Simulation summary

| formula | space group | system | lab value | functional | remark | result |
|---|---|---|---|---|---|---|
| hafnium dioxide (HfO2) | Pa-3 | - | HfO2 (P21/c): shear modulus = 109.2 GPa (powder, sonic resonance at room temperature); HfO2 (monoclinic, P21/c): Young's modulus = 240 GPa (298 K); HfO2 (phase not stated): Poisson's ratio = 0.2 | PET-OMAD-S (machine-learned potential) | - | arithmetic mean of the Voigt and Reuss shear moduli 107.7 GPa; VRH Young's modulus 281.4 GPa; elastic tensor component C11 418.1 GPa; elastic tensor component C12 154.1 GPa; elastic tensor component C44 94.00 GPa; Hill-averaged Poisson ratio 0.306 |
| Cu2MnPbS4 | I-42m | - | - | DFT-PBEsol | - | E_form -0.4 eV atom⁻¹ |
| AgAu3In | P3m1 | ε_biax = -2% in the (0001) plane | - | DFT (LDA) | doubtful | elastic strain energy 9.059 meV/atom |
| rutile stannic oxide | - | ε_biax = +0.8% in the (001) plane | - | DFT-r2SCAN | - | lattice strain perpendicular to the (001) planes -0.537 % |
| CuAlAsI | - | sheet, +2.4% biaxial strain in its plane | - | DFT-PBE | doubtful | electron work function 4.3 eV |
| AuGaSTe | R3m | on the lattice of AuInSTe | - | DFT-PBE | - | calculated band gap 0.0 eV |
| Se8Sn3Zr | R-3m | - | - | DFT-PBE | doubtful: it includes the strain energy of another functional's geometry | E_form -0.5 eV atom⁻¹ |
| Ba2O6SnTi | Fm-3m | - | - | MACE-MPA-0 (machine-learned potential) | - | compression modulus 144 GPa |
| ordered Sn0.125Si0.875 | Amm2 | at the lattice parameters of GeSi7 | - | PET-OMat-S (machine-learned potential) | - | arithmetic mean of the Voigt and Reuss shear moduli 49.56 GPa; VRH Young's modulus 127.4 GPa; Hill-averaged Poisson ratio 0.285; vL (polycrystal) 7.236 km s⁻¹; transverse sound velocity vt of the polycrystalline aggregate 3.966 km s⁻¹; Debye temperature ΘD from the average sound velocity 478.9 K |
| BaPbTi2O6 | Imm2 | -1.5% biaxial strain in the (001) plane | - | DFT-r2SCAN | - | average volume per atom 13 A^3/atom |
| VReS2Te2 | P-6m2 | - | - | DFT-r2SCAN | - | calculated band gap 0.0 eV |
| Cu2WS2Se2 | - | sheet, -1.6% biaxial strain in its plane | - | DFT-PBE | - | average distance from each atom to its closest neighbor 2.299 Å; distance between the outermost atomic planes 2.759 Å; shortest center-to-vertex distance in the Se coordination polyhedron 2.381 Å; distance from selenium to the furthest atom in its first coordination sphere 2.446 Å |
| Hf3W3C5 | Cm | +1.5% biaxial strain in the (001) plane | - | DFT-r2SCAN | - | distance from tungsten to the furthest atom in its first coordination sphere 2.261 Å; lattice strain perpendicular to the (001) planes -0.934 % |
| La3Si2 | P4/mbm | - | - | DFT-r2SCAN | - | density of states N(E) averaged over approximately EF ± 0.2 eV 1.012 states/eV per atom |
| Ru2TaTi | P4/mmm | - | - | PET-MAD-S 1.6 (machine-learned potential) | - | compression modulus 162 GPa |
| Al4TaTi | Amm2 | - | - | DFT-r2SCAN | - | a 3.981 Å; unit-cell edge length b 3.909 Å; cell parameter along the c axis 12.16 Å; volumetric mass density 5.909 g/cm3; average distance from each atom to its closest neighbor 2.716 Å |
| PtMn | P4/mmm | at 10 GPa, started as Cmmm | - | DFT-PBEsol | - | magnetic moment 2.0 μB per atom |
| SrInAlO4 | R3m | - | - | DFT-PBE | - | calculated band gap 1.8 eV |
| Ba2CaO9Zr3 | P-3m1 | - | - | DFT-r2SCAN | - | electron band mass 0.52 m_0 |
| LaYAl2O6 | R32 | +3.6% uniaxial strain along [11-20] | - | r2SCAN+D3(BJ) | doubtful: the cells may differ in a second way, such as a distortion that only some of them made, so their differences needn't come from the stated change | harmonic average of the effective mass of holes over crystal directions 1.099 m_0; elastic strain energy 12.84 meV/atom |
| BiFe2O6Sc | R3 | - | - | DFT (LDA) | - | a 5.232 Å; cell parameter along the c axis 13.38 Å; volumetric mass density 7.247 g/cm3; average distance from each atom to its closest neighbor 1.966 Å; shortest center-to-vertex distance in the Bi coordination polyhedron 2.302 Å; distance from bismuth to the furthest atom in its first coordination sphere 2.407 Å |
| C6SiSn5 | P31m | - | - | DFT-r2SCAN | - | average volume per atom 15 A^3/atom |
| rock-salt scandium monoantimonide | Fm-3m | - | bulk modulus = 58 GPa (powder, synchrotron X-ray diffraction under pressure) | DFT-PBEsol | - | compression modulus 73 GPa |
| AlCuO6Ti2 | R3 | uniaxial strain ε = -1% along [1-100] | - | PBE+rVV10L | - | calculated band gap 1.0 eV |
| wurtzite zinc(II) sulfide | - | - | ZnS (sphalerite, F-43m): static permittivity = 8.3 (at 10^12 Hz) | DFT-PBEsol | - | static dielectric constant 9 |
| Co3Cu3V2 | C2/m | uniaxial strain ε = -1.5% along [001] | - | DFT-PBE | - | average volume per atom 12 A^3/atom |
| InSe4Ta4Te4 | F-43m | - | - | DFT (LDA) | doubtful: it includes the strain energy of another functional's geometry | E_form -0.5 eV atom⁻¹ |
| PtAgCu2 | P2/m | - | - | EAM (force field) | - | arithmetic mean of the Voigt and Reuss shear moduli 42.49 GPa; VRH Young's modulus 114.7 GPa; Hill-averaged Poisson ratio 0.350; vL (polycrystal) 3.751 km s⁻¹; transverse sound velocity vt of the polycrystalline aggregate 1.802 km s⁻¹; Debye temperature ΘD from the average sound velocity 252.4 K |
| ordered LaTa0.5Nb0.5O4 | P2 | uniaxial strain ε = +1% along [001] | - | DFT-r2SCAN | - | calculated min. direct gap 4.156 eV |
| manganese(II) titanate-I | - | ε_biax = -3% in the (0001) plane | unstrained MnTiO3 (trigonal, R-3): ordered moment = 4.55 μB (for Mn, 4.2 K) | PBE+U | - | maximum site-projected spin moment 4.566 μB |
| AgAuIn8Pd2 | P422 | - | - | DFT-PBEsol | - | average volume per atom 21 A^3/atom |
| ordered PdSn0.5Ge0.5 | Pmn21 | uniaxial strain ε = -1% along [100] | - | PET-OMat-S (machine-learned potential) | - | elastic strain energy 0.226 meV/atom; tension-positive uniaxial stress -0.401 GPa |